Computed values

Compound  Symmetry  Case  Method  Remark  Result  observed
Hg3AuSO  Pmm2, no. 25  -  MACE-MPA-0 (machine-learned potential)  doubtful: it includes the strain energy of another functional's geometry  formation energy -0.07 eV per atom  -
SnGeSi2O8  Pm  -  RPBE  doubtful: it includes the strain energy of another functional's geometry  formation energy -1.79 eV per atom  -
In3NPSb  P3m1, no. 156  -  WC  -  density of states within about 0.4 eV of the Fermi level 0.209 states/eV per atom  -
4H-copper  -  (0001) face, 6.3 Å film  EAM (force field)  -  surface energy 1.17 J/m²  Cu (phase not stated): mean surface energy = 1.72 J/m² (at the melting point)
NbHf2N3  Cmcm, no. 63  (0 0 1) face, 8.9 Å film  PET-OMAD-S (machine-learned potential)  -  surface energy 1.26 J/m²  -
TiZrHf2O8  I-4, no. 82  neutral zirconium-on-hafnium antisite (4-fold site), 24-atom cell  DFT (PBE)  -  theoretical widest gap near the Fermi level 3.424 eV; theoretical gap between filled and empty levels 3.424 eV  -
AgBS2  I-42d, no. 122  lead-for-silver substitution, 12.5% Pb  PBEsol+D3  -  theoretical widest gap near the Fermi level 1.050 eV; theoretical gap between filled and empty levels 0.000 eV  -
Sc2InN3  I4/mmm  neutral In vacancy, 30-atom cell  DFT (PBEsol)  doubtful  net spin moment of the cell 0.445 μB; largest spin moment on one atom 0.041 μB  -
zinc-blende aluminum nitride  -  (1 1 0) face, 15.5 Å film  HSE06@PBE  -  ionization potential 6.57 eV  AlN (P63mc): ionisation energy = 9.5 eV (air-exposed epitaxial film, unchanged after sputter and anneal, synchrotron ARUPS)
zinc silicon nitride (ZnSiN2)  P2_1/c, no. 14  -  DFT (PBE)  -  shear modulus (Hill average) 87.19 GPa; Young's modulus (Hill average) 223.6 GPa; highest zone-centre vibration of the computed cell 887.9 cm⁻¹; Poisson's ratio (Hill average) 0.282; longitudinal speed of sound in a polycrystal 7.965 km/s; transverse speed of sound in a polycrystal 4.387 km/s  -
cobalt monoboride (CoB)  Cmcm, no. 63  (0 1 0) face, 3.6 Å film  SevenNet-l3i5 (machine-learned potential)  -  surface energy 2.23 J/m²  -
manganese distannide (MnSn2)  I4/mcm, no. 140  (1 0 1) face, 6.2 Å film  DFT (LDA)  -  work function 4.49 eV  -
Sn3Mn6MgGe3  P-6m2, no. 187  -  DFT (r2SCAN)  -  density of states within about 0.4 eV of the Fermi level 0.488 states/eV per atom; spin polarisation near the Fermi level 0.01 %; largest spin moment on one atom 2.850 μB  -
Na2KAsO4  I-42m, no. 121  (1 0 0) face, 8.6 Å film  DFT (PBEsol)  -  surface energy 0.55 J/m²  -
CaH2O2  P-3m1  sheet, 1 layer  PBE+D3(BJ)  -  mean electron effective mass 0.76 electron masses  -
TiZrSn2O6  R3m, no. 160  -  MACE-MPA-0 (machine-learned potential)  -  bulk modulus 97 GPa  -
NiCoTi2Si8  Cmmm, no. 65  neutral titanium vacancy defect, 24-atom cell, from the pure elements  DFT (PBEsol)  doubtful: it includes the strain energy of another functional's geometry  formation energy 4.20 eV  -
spinel cadmium gallate  -  neutral cadmium-on-gallium antisite, 28-atom cell, from the pure elements  DFT (PBE)  doubtful: it includes the strain energy of another functional's geometry  formation energy 4.04 eV  -
HfTi2CN2  Imm2, no. 44  (0 1 0) face, 8.7 Å film  DFT (LDA)  doubtful: it includes the strain energy of another functional's geometry  surface energy 1.82 J/m²  -
PbBr2  R-3m  sheet, 1 layer  r2SCAN+rVV10  -  theoretical band gap 3.24 eV  bulk PbBr2 (Pnma): optical gap = 3.93 eV (8 K, two-photon excitation spectroscopy)
Pt2Si3  P63/mmc  (0001) surface, 18.1 Å film  optB88-vdW  -  work function 4.52 eV  -
Al5Cu  P2/m, no. 10  -  PET-MAD-S 1.6 (machine-learned potential)  -  formation energy -0.04 eV per atom  -
wurtzite GaN  P63mc  (10-10) surface, 11.2 Å film  DFT (r2SCAN)  -  ionization potential 5.89 eV  GaN (P63mc): ionisation energy = 7.5 eV (p-type; sum of electron affinity and band gap)
Ge2Si  C2/m, no. 12  manganese-for-silicon substitution (next to 4 Ge), 12.5% Mn  DFT (r2SCAN)  -  net spin moment of the cell 3.098 μB; largest spin moment on one atom 3.665 μB  -
Mg2Cd4SSe5  P3m1  -  DFT (PBEsol)  -  mean electron effective mass 0.11 electron masses  -
Nb2Ba4O9  P6_3/m, no. 176  lanthanum-for-barium substitution (site 3 of 3), 1 in 8  DFT (PBEsol)  doubtful  net spin moment of the cell 0.255 μB; largest spin moment on one atom 0.031 μB  -
ordered Hf0.5Ti0.5O2  Pmma, no. 51  -  MACE-MPA-0 (machine-learned potential)  -  volume 13.0 Å³ per atom  -
calcium copper oxychloride (Ca2CuO2Cl2)  I4/mmm, no. 139  (1 0 0) face, 9.5 Å film  AM05  doubtful: it includes the strain energy of another functional's geometry  surface energy 0.85 J/m²  -
distrontium cuprate (Sr2CuO3)  Immm, no. 71  neutral oxygen vacancy defect (next to 2 Cu), 30-atom cell, from the pure elements  MACE-MPA-0 (machine-learned potential)  -  formation energy 2.49 eV  -
Mg6AlSn  P-6m2  -  DFT (r2SCAN)  -  density of states within about 0.4 eV of the Fermi level 0.372 states/eV per atom  -
GaAlAs2  Cm  neutral Ga vacancy (site 2 of 3), 36-atom cell  PBEsol+D3(BJ)  -  theoretical widest gap near the Fermi level 0.794 eV; theoretical gap between filled and empty levels 0.000 eV  -
Ti2WMoTe8  P3m1  I substituting for Te (site 1 of 8), 1 in 24  rev-vdW-DF2  -  density of states within about 0.4 eV of the Fermi level 0.437 states/eV per atom  -